Calculated properties

* VZrC₂ [C2/m], +0.8% axial strain in the [100] direction: PET-OMat-S (machine-learned potential) average volume per atom 11 Å3/atom
* Al₂BiLaO₆ [P4/mmm]: SevenNet-l3i5 (machine-learned potential) average volume per atom 11 Å3/atom
* NaCuO [I4/mmm], -2.4% biaxial strain in the (001) plane: RPBE average volume per atom 16 Å3/atom [experiment: unstrained NaCuO (I4/mmm): volume = 15.27 Å³/atom (diffraction)]
* ZnMgO₂ [Pmn2₁], -3% axial strain in the [010] direction: DFT (PBE) average volume per atom 12 Å3/atom